{"formula": "CoCrGe2O6(OH)2", "sg": "P1", "xc": "DFT-r2SCAN", "heat of formation [eV atom⁻¹]": -1.64}
{"formula": "RbMnBrCl3", "sg": "R3", "xc": "DFT-r2SCAN", "heat of formation [eV atom⁻¹]": -1.58}
{"formula": "WTc3N4Cl8", "sg": "C2", "xc": "r²SCAN+U+rVV10", "heat of formation [eV atom⁻¹]": -0.55}
{"formula": "SiAs2S5", "sg": "C2", "xc": "r²SCAN+rVV10", "volumetric mass density [g/cc]": 2.45, "signed distance to the hull of all other phases (positive above) [meV per atom]": 55, "cohesive energy (E_coh) [eV atom⁻¹]": 3.62}
{"formula": "Cu5In4S9", "sg": "C2", "xc": "DFT-PBE", "heat of formation [eV atom⁻¹]": -0.47}
{"formula": "CoCl2·2H2O", "sg": "Immm", "xc": "DFT-PBE", "magnetic moment per atom [μ_B/atom]": 0.00, "experiment": "CoH4(ClO)2 (C2/m): saturation moment per atom = 0.3333 μB (in a saturating field, 4 K, magnetization)"}
{"formula": "CsNaTl2Be2F8", "sg": "P3m1", "xc": "DFT-HSE06", "calculated electronic band gap [eV]": 5.70}
{"formula": "ScP2", "sg": "P2_1/c", "case": "compare: mixture", "xc": "DFT-PBEsol", "V_PBEsol [A^3/atom]": 16.34, "PBEsol formation energy [eV atom⁻¹]": -1.034}